Simulation summary

Within HSE06+D3, ScSbSe$_{3}$ (P2$_{1}$/m) is found to have a distance from scandium to the closest atom in its first coordination shell of 2.698 angstrom and a longest Sc–X distance (X = first-shell neighbor) of 2.813 angstrom.
C$_{2}$Cl$_{6}$Br$_{5}$SeTa (Cmc2$_{1}$) was studied in rVV10, where its formation energy per atom equals -0.6 eV per atom.
Within r2SCAN, Cr$_{2}$C (Fddd) (-4.5% (001) biaxial strain) is found to have a cell volume per atom of 8 Å3/atom.
Within SOGGA, HgMgCa$_{2}$As$_{4}$ (I$\bar{4}$m2) (remark: doubtful: it includes the strain energy of another functional's geometry) is found to have a formation energy per atom of -0.6 eV per atom.
Within revTPSS, PbHgSe2 (P4/mmm) (remark: doubtful: it includes the strain energy of another functional's geometry) is found to have a formation energy per atom of -0.1 eV per atom.
Within rev-vdW-DF2, Zr$_{2}$S (P6$_{3}$/mmc) (under 7.5 GPa) is found to have a density of states N(E) averaged over approximately E$_{F}$ ± 0.2 eV of 0.424 states/eV per atom.
ZnCa$_{3}$ (Cmcm) was studied in MACE-MPA-0 (machine-learned potential), where its formation energy per atom equals -0.1 eV per atom.
Within DD-r2SCANH, CdTiO3 (I4/mcm) is found to have a theoretical band gap of 3.3 eV. In the lab, CdTiO3 (Pnma) shows a band gap of 2.8 eV (powder, diffuse reflectance).
Within DD-RSH-CAM, Bi$_{3}$O$_{4}$Cl (P4/mmm) (fixed Bi$_{3}$O$_{4}$Br cell) is found to have a theoretical smallest direct gap of 3.090 eV.
SnGe$_{2}$Si$_{3}$N$_{8}$ (Pm) was studied in MACE-MPA-0 (machine-learned potential), where its G$_{H}$ equals 69.01 GPa, its Young's modulus E in the Hill approximation equals 182.2 GPa, its Poisson's ratio ν$_{H}$ in the Hill approximation equals 0.320, its empirically estimated Vickers hardness equals 10.42 GPa, its polycrystalline longitudinal sound velocity equals 7.643 km/s and its aggregate shear-wave velocity V$_{S}$ equals 3.932 km/s.
Within HSE06, Pu2Rh2In (P4/mbm) (+4.5% shear strain between [110] and [001]) is found to have a density of states N(E) averaged over approximately E$_{F}$ ± 0.2 eV of 0.448 states/eV per atom, a spin polarisation in the vicinity of the Fermi level of 20.55 % and a largest atomic spin magnetic moment of 4.669 μ_B.
Pb$_{3}$Mg$_{2}$S$_{3}$Se$_{2}$ (Imm2) (+1% (001) biaxial strain) was studied in HSE06, where its longest Pb–X distance (X = first-shell neighbor) equals 3.169 angstrom and its perpendicular strain ε$_{⊥}$ along the (001) normal equals -0.680 %.